(NH4)2FeF5·H2O (Pbcn): theory against experiment

Curie-Weiss temperature: lab: -8.5 K (magnetic susceptibility) | calculated: r2SCAN+U+rVV10 -11 K
Volume: lab: 8.93 Å³/atom (diffraction) | calculated: r2SCAN+U+rVV10 8.66 Å³/atom